Calculated properties

Formula	Space group	System	Functional	Remark	Result	experiment
Mo2Ru5Co	P4/mmm, No. 123	-	BEEF-vdW	-	DOS near E_F (about ±0.4 eV) 0.992 states/eV per atom	-
InAl3P3Sb(11-20)	R3m, No. 160	8.1 Å thick film	r2SCAN+D3(BJ)	-	E_vac − E_CBM 4.1 eV	-
CaNbBi2O8(010)	Cmmm, No. 65	7.1 Å thick film	DFT (r2SCAN)	-	electron work function 6.2 eV	-
cinnabar (mercury(II) sulfide)	P3_221, No. 154	Au incorporated on the Hg sublattice, 1-in-12 replacement	LAK	-	theoretical largest gap near E_F 1.292 eV; theoretical gap between the highest occupied and lowest unoccupied levels 0.000 eV	undoped HgS (P3221): band gap = 2.0 eV
silver tetracyanoborate	P-43m, No. 215	Al incorporated on the Ag sublattice, 1-in-4 replacement	N12	-	net magnetic moment of the simulation cell (spin only) 1.998 Bohr magnetons; maximum local spin moment 0.138 Bohr magnetons	-
ZrNb3C3	R3m	(11-20) surface, 6.3 Å film	r2SCAN+SOC	doubtful: it includes the strain energy of another functional's geometry	surface energy γ 3.0 J/m²	-
La3GeS2	P-3m1	(11-20) surface, 6.4 Å film	hybrid DFT (HSE06)	-	DOS near E_F (about ±0.2 eV) 0.503 states/eV per atom	-
NbIr	Pmma, No. 51	Ta incorporated on the Nb sublattice (site 1 of 2), 1-in-12 replacement	optB88-vdW	-	DOS near E_F (about ±0.4 eV) 0.858 states/eV per atom	-
RbPS3	Immm, No. 71	neutral P vacancy, supercell of 40 atoms	DFT (PBEsol)	-	net magnetic moment of the simulation cell (spin only) 1 Bohr magnetons; maximum local spin moment 0.193 Bohr magnetons	-
Hf2ZrSiC4	P3m1, No. 156	In incorporated on the Si sublattice, 1-in-4 replacement	DFT (r2SCAN)	-	energy of substitution 1.5 eV	-
Au2SiTe4(101)	I-42m, No. 121	10.4 Å thick film	HISS	-	electron work function 5.4 eV	-
ordered PbS0.4Se0.6	C2/m, No. 12	neutral Pb vacancy (next to 3 S and 3 Se), supercell of 30 atoms	hybrid DFT (HSE06)	-	theoretical largest gap near E_F 1.002 eV; theoretical gap between the highest occupied and lowest unoccupied levels 0.000 eV	-
6H-carborundum	-	O incorporated on the C sublattice (site 3 of 3), 1-in-24 replacement	AM05	doubtful: it includes the strain energy of another functional's geometry	energy of substitution -0.6 eV	-
copper(II) metasilicate	Pmma, No. 51	-	DFT-LDA	not the ground state	maximum local spin moment 0.621 Bohr magnetons	-
HfTi2Te6	-	vanadium incorporated on the Ti sublattice in a sheet, 1-in-8 replacement	hybrid DFT (HSE06)	doubtful	electron work function 5.2 eV	-
Ba2BiI	R-3m, No. 166	-	DFT (PBEsol)	-	directional harmonic mean hole mass ⟨1/m_h*⟩⁻¹ 0.451 m_0; Hill shear modulus 12.02 GPa; polycrystalline Young's modulus (Hill) 30.34 GPa; elastic constant C11 41.09 GPa; elastic constant C12 13.40 GPa	-
Au5SnAs2	Immm	-	hybrid DFT (HSE06)	-	volume per atom 20 Å^3/atom	-
Pd3PtSn8	Pm-3m, No. 221	-	DFT (PBEsol)	-	volume per atom 22 Å^3/atom	-
Cr23C6-type Co23B6	-	Ge incorporated on the Co sublattice (next to 3 B), 1-in-23 replacement	r2SCAN+rVV10	-	DOS near E_F (about ±0.4 eV) 0.844 states/eV per atom; degree of spin polarisation around E_F -61.69 %; net magnetic moment of the simulation cell (spin only) 33.51 Bohr magnetons; maximum local spin moment 2.290 Bohr magnetons	-
In3Al3As4Sb2	Cm	neutral O interstitial, 36-atom cell, from the pure elements	MACE-MPA-0 (machine-learned potential)	-	formation energy E_f -1.9 eV	-
CrPtNi3(010)	C2/m, No. 12	7.2 Å thick film	DFT (r2SCAN)	-	surface energy γ 2.6 J/m²	-
chalcopyrite copper aluminium disulphide	-	Se incorporated on the Al sublattice, 1-in-8 replacement	mBEEF	doubtful: it includes the strain energy of another functional's geometry	energy of substitution 5.2 eV	-
Co3NiAl4	P4/mmm, No. 123	-	DFT (PBEsol)	-	DOS near E_F (about ±0.4 eV) 0.518 states/eV per atom; maximum local spin moment 0.000 Bohr magnetons; degree of spin polarisation around E_F 2.22 %	-
CsH2I	Pmmn	(010) surface, 11.1 Å film	DFT (PBEsol)	-	surface energy γ 0.1 J/m²	-
MnNiF6(11-20)	R-3, No. 148	7.4 Å thick film	DFT (PBEsol)	-	total magnetic moment per atom 0.7 μB per atom	-
ScAgHfSe4	Imma, No. 74	-	vdW-DF-cx	doubtful: it includes the strain energy of another functional's geometry	ΔH_f -1.2 eV per atom	-
La2TiZnBiAsO2	I2_12_12_1, No. 24	-	DFT (r2SCAN)	-	ΔH_f -2.0 eV per atom	-
potassium tetraoxoruthenate(VII)	I4_1/a, No. 88	-	DFT (PBEsol)	-	volume per atom 17 Å^3/atom	volume = 17.03 Å³/atom (diffraction)
LiSr2RuO6(100)	I4/m, No. 87	5.4 Å thick film	DFT (PBEsol)	-	total magnetic moment per atom 0.1 μB per atom	-
W4S4Te3Se	Cm, No. 8	-	r2SCAN+D3(BJ)	-	D_calc 8.780 g/cc; mean distance to the closest neighbouring atom 2.521 Å; a-axis lattice constant 27.07 Å; unit-cell edge length b 3.308 Å; cell length c 5.725 Å; lattice angle β of the conventional cell 102.2 deg	-
TaNbW2S8	P-6m2, No. 187	-	DFT (r2SCAN)	-	DOS near E_F (about ±0.4 eV) 0.345 states/eV per atom	-
Cs2RbTcO4	I-42m, No. 121	-	DFT (r2SCAN)	-	volume per atom 24 Å^3/atom	-